First-principles data

| formula | symmetry | system | functional | remark | result | experiment |
|---|---|---|---|---|---|---|
| ZnPtHfMg | F$\bar{4}$3m, #216 | +0.75% biaxial strain in the (001) plane | MACE-MPA-0 (machine-learned potential) | - | min. optical phonon freq. at Γ (imag. as negative) 86.28 cm-1 | - |
| ferroelectric orthorhombic zirconia | - | +0.5% biaxial strain in the (010) plane | r2SCAN meta-GGA | without LO-TO splitting | maximum zone-center phonon frequency (no LO-TO splitting) 723 cm-1 | unstrained ZrO2 (monoclinic, P21/c): highest zone-centre phonon 757 cm⁻¹ (highest Raman-active mode, Raman spectroscopy) |
| HfBaSb$_{2}$O$_{8}$ | C2/m, #12 | - | MACE-MPA-0 (machine-learned potential) | - | G$_{H}$ 24.12 GPa; Hill Young's modulus E$_{H}$ 60.47 GPa; ν$_{H}$ 0.254; aggregate compressional wave velocity V$_{P}$ 3.740 km/s; transverse elastic wave velocity in the polycrystal 2.149 km/s; θ$_{D}$ from elastic constants 270.1 K | - |
| PdV$_{2}$BaO$_{8}$ | P$\bar{3}$, #147 | -1% biaxial strain in the (11-20) plane | GGA-PBEsol | without LO-TO splitting | maximum zone-center phonon frequency (no LO-TO splitting) 933 cm-1 | - |
| Zr2Se | P63/mmc | - | TM | - | average volume per atom 21.5 A^3/atom | Zr2Se (Pnnm): volume 19.91 Å³/atom (diffraction) |
| In$_{2}$CuAgAu$_{2}$ | C2, #5 | - | r2SCAN meta-GGA | without LO-TO splitting | maximum zone-center phonon frequency (no LO-TO splitting) 210 cm-1 | - |
| AlNiCo$_{2}$ | P4/mmm, #123 | at 6 GPa | GGA-PBEsol | - | average volume per atom 10.7 A^3/atom | - |
| ordered In$_{0.5}$Al$_{0.5}$As$_{0.25}$P$_{0.75}$ | R3m, #160 | - | GGA-PBEsol | - | min. optical phonon freq. at Γ (imag. as negative) 41.04 cm-1; directionally averaged lattice thermal conductivity κ$_{L}$ at 300 K 20.30 W/(m K); κ$_{ph}$(300 K) perpendicular to the c axis 24.92 W/(m K); isotopically pure lattice thermal conductivity κ$_{pure}$ at 300 K, averaged over x, y and z 20.35 W/(m K) | - |
| HfRhNiCu | Pmmm | - | MS-PBEl | - | electronic DOS in a window of about ±0.2 eV centered on the Fermi energy 0.267 states/eV per atom; ⟨v$_{F}$⟩ 3.036 10⁵ m/s | - |
| ordered AlSb$_{0.6}$As$_{0.4}$ | Cm, #8 | - | HSE06 hybrid DFT | doubtful | effective mass of electrons 0.37 m₀ | - |
| LuNbS4 | P2/c, monoclinic | - | r2SCAN meta-GGA | - | theoretical lowest direct bandgap 1.068 eV | - |
| PbAg$_{2}$S$_{3}$ | Cmc2$_{1}$, #36 | - | GGA-PBEsol | - | min. optical phonon freq. at Γ (imag. as negative) 23.90 cm-1 | - |
| ScCoC2 | Amm2 | on the lattice of YCoC2 | r2SCAN meta-GGA | - | electronic DOS in a window of about ±0.2 eV centered on the Fermi energy 0.421 states/eV per atom; ⟨v$_{F}$⟩ 2.618 10⁵ m/s | - |
| Cu$_{8}$Ru | I4/mmm, #139 | - | HSE06 hybrid DFT | - | theoretical energy band gap 0.00 eV | - |
| CaRbCsBrI$_{3}$ | Imm2, #44 | - | r2SCAN meta-GGA | - | E$_{form}$ -2.03 eV/atom | - |
| Ru$_{2}$Nb | P$\bar{6}$m2, #187 | - | vdW-DF3-opt2 | - | theoretical energy band gap 0.00 eV | - |